Computed values

compound & symmetry & system & measured & method & remark & result \\
\hline
hexagonal CaMnN$_2$ & P6$_3$/mmc & NSP calculation & - & LDA & doubtful: it includes the strain energy of another functional's geometry & energy relative to the FM-initialized state 283.1 meV per Mn atom \\
cubic perovskite AlO$_3$Y & - & - & AlO3Y (P63/mmc): volume 12.34 Å³/atom (diffraction) & PBE+U & - & volume per atom 10.2 Å³/atom \\
Ni & - & - & density 8.9 g/cm³ (fcc, 298 K), a = 3.52 Å (fcc, 298 K) & PBE & - & density 8.963 g/cm³; mean nearest-neighbor separation 2.487 angstrom; a 3.517 angstrom; average Ni-site bond length (12 nearest neighbors) 2.487 angstrom \\
PtSe$_4$Ti & - & two-dimensional crystal & - & PET-OMat-S (machine-learned potential) & - & formation enthalpy -0.69 eV atom⁻¹ \\